First-principles data

HfTe3Se (Ama2) | PBEsol | volume: 28.5 Å³/atom
Ir2MoIn (P4/mmm) | PET-MAD-S 1.6 (machine-learned potential) | volume: 15.9 Å³/atom
NpAsS (P4/nmm) | r2SCAN | volume: 21.5 Å³/atom
PbZnO3 (R32) | PBEsol | volume: 12.3 Å³/atom
TiCdCu2Se4 (Pmm2) | PET-MAD-S 1.6 (machine-learned potential) | volume: 23.3 Å³/atom
ZnCu2Sr2O2Se2 (I4/mmm) | LDA | volume: 15.8 Å³/atom
PtFeHf2Sb2 (I-42d), -2.4% biaxial strain in the (001) plane | MACE-MPA-0 (machine-learned potential) | volume: 19.6 Å³/atom
Sn3Te4 (R-3m) | r2SCAN+rVV10 | volume: 32.9 Å³/atom
MoPbF6 (P312), -3% uniaxial strain along [0001] | CHGNet 0.3.0 (machine-learned potential) | volume: 17.9 Å³/atom
LiScTe2 (P-3m1) | r2SCAN+D3(BJ) | volume: 25.2 Å³/atom
In4Pd2Sc3 (P-6) | HSE06 | volume: 20.4 Å³/atom
Mo2NbS3Se3 (P3m1), -1% uniaxial strain along [1-100] | rev-vdW-DF2 | volume: 19.4 Å³/atom
In2IrBa (Cmcm) | MACE-MPA-0 (machine-learned potential) | volume: 26.8 Å³/atom; vs lab value: volume = 25.71 Å³/atom (diffraction)
ZnCu2Si2 (C2/m) | HSEsol | volume: 14.4 Å³/atom
NbScSr2O6 (Fm-3m) | PBEsol | volume: 13.1 Å³/atom
AgH4C2N3S2 (P21/c) | LDA | volume: 11.9 Å³/atom; vs lab value: volume = 12.92 Å³/atom (100 K, diffraction)
LaLiTe2 (R-3m) | AM05 | volume: 31.0 Å³/atom
Cd3BeS4 (I-42m) | HSE06 | volume: 22.1 Å³/atom
C24H16S2 (P2_1/c), at 0.5 GPa | HSE06+D3 | volume: 9.5 Å³/atom; vs lab value: C24H16S2 (P21/c) at ambient pressure: volume = 10.14 Å³/atom (293 K, diffraction)
Al3Zn2NiY3 (P-62m) | MS-B86bl | volume: 19.7 Å³/atom
AlGa7Se5S3 (P3m1) | rev-vdW-DF2 | volume: 23.8 Å³/atom
ordered Cd0.375Zn0.625Te (R3m), at 1.5 GPa | PBEsol | volume: 29.3 Å³/atom
Au2CuSnTe4 (I-42m) | r2SCAN | volume: 30.3 Å³/atom
AuMoZr2 (P4/mmm) | r2SCAN | volume: 19.2 Å³/atom
Pd3Fe7 (C2/m) | r2SCAN | volume: 13.2 Å³/atom
tetragonal yttrium dicarbide (I4/mmm), -2% uniaxial strain along [110] | HSE06 | volume: 13.6 Å³/atom; vs lab value: unstrained YC2 (I4/mmm): volume = 13.95 Å³/atom (diffraction)
AgMn2Hf3 (P4/mmm), at 5 GPa | PBEsol | volume: 16.0 Å³/atom
Ga2NiCo (Pm) | PBEsol | volume: 12.2 Å³/atom
triiron aluminide (Fe3Al) (Fm-3m) | LDA (remark: doubtful) | volume: 10.6 Å³/atom
SiC2N4 (Pn-3m) | SevenNet-0 (machine-learned potential) | volume: 21.3 Å³/atom
LiRbH2Br2Cl2 (C2), -1.2% uniaxial strain along [010] | HSE06 | volume: 26.8 Å³/atom
Al5Ir2NiCo2 (P1), Cm order | PBEsol | volume: 12.3 Å³/atom